We ran vdW-DF-cx on HfTaC<sub>2</sub> (#166) and found that its theoretical band-gap energy is 0.00 eV. In the lab, VO2 (C2/m) shows a band gap of 0.6 eV (give or take 0.1, in a phase that strain holds, at an unstated temperature, by infrared spectroscopy and ellipsometry, on a twinned crystal). When VO<sub>2</sub>(B) ([100] axis strained uniaxially by -3%) is calculated with vdW-DF-cx, the theoretical band-gap energy is 0.00 eV.